compound & space group & system & functional & calculated minimum direct band gap [eV] & experiment \\
\hline
Zn$_2$SiGeP$_4$ & #7 & - & DFT (LDA) & 1.256 & - \\
In4TeSeS2 & P3m1 & - & PBE+D3 & 0.206 & - \\
In$_4$TeSe$_2$S & #156 & - & GW (G0W0 from PBEsol) & 0.690 & - \\
InGa$_2$AlO$_6$ & #146 & under biaxial strain of -0.75% in the (0001) plane & HSE06@PBE & 4.133 & - \\
In3AlP4 & Amm2 & +1% uniaxial strain along [010] & HSE06@PBE & 1.584 & In3AlP4 (alloy, P63mc): band gap 2.05 eV (nanostructure, 300 K, cathodoluminescence) \\
Ga$_2$AlPAs$_2$ & #44 & - & BLYP+D3 & 0.991 & - \\
InGaSnO5 & P2/m & - & LAK & 2.046 & - \\
GeSiO$_4$ & #65 & +4.5% shear, axes [001] and [010] & PBE+D3+SOC & 2.459 & - \\
Mg$_2$SSe & #115 & +1% [110] uniaxial strain & GLLB-SC & 5.374 & - \\
cubic PbTiO$_3$ & - & - & TPSS & 1.671 & - \\
ZrO2 & P42/nmc & at 8 GPa & DFT-HSE06 & 5.928 & ZrO2 (tetragonal, P42/nmc): smallest direct gap 5.87 eV (film, nanostructure, 5 nm layers in Al2O3 nanolaminate, Al2O3 absorption subtracted, optical transmission and reflection) \\
BiAlO$_3$ & #140 & lattice fixed to that of YAlO$_3$ & HSE06@PBE & 2.817 & - \\
Ba2BiTaO6 & R-3 & -1% uniaxial strain along [0001] & optB88-vdW & 2.617 & Ba2BiTaO6 (R-3): band gap 3.2 eV (film, 40 nm, optical absorption) \\
PbSnBr$_2$I$_2$ & #160 & - & DFT (LDA) & 1.944 & - \\
high quartz (SiO$_2$) & - & under biaxial strain of +3% in the (10$\bar{1}$0) plane & GW (G0W0 from PBE) & 8.572 & unstrained SiO2 (P42/mnm): optical gap 8.75 eV (single crystal, 290 K, optical absorption threshold) \\
SbBiSeTe2 & R3m & - & r²SCAN+D4 & 0.394 & - \\
ZrTiO$_4$ & #31 & +4.5% shear, axes [100] and [010] & DFT-PBE & 3.438 & unstrained ZrTiO4 (alloy, Pbcn): band gap 3.65 eV (diffuse reflectance at room temperature) \\
half-Heusler TiCoSb & #216 & - & revPBE & 1.681 & - \\
AlB$_2$N$_2$P & #8 & - & GW (G0W0 from PBE) & 2.614 & - \\
3C-AlN & - & under biaxial strain of +1.5% in the (111) plane & HSE06@PBE & 5.150 & AlN (F-43m): smallest direct gap 5.93 eV (film, spectroscopic ellipsometry) \\
Sc$_3$GaO$_6$ & #146 & lattice fixed to that of In$_3$GaO$_6$ & RPBE & 3.951 & - \\
Y$_2$ScAlO$_6$ & #187 & +1% biaxial (0001) strain at constant perpendicular cell length & DFT-PBEsol & 3.129 & - \\
GeSi$_3$O$_8$ & #12 & under biaxial strain of -1.5% in the (100) plane & HSE06@PBE & 6.251 & - \\
rock-salt PbTe & #225 & - & DFT-PBEsol & 0.648 & smallest direct gap 0.32 eV (rocksalt, 300 K, direct) \\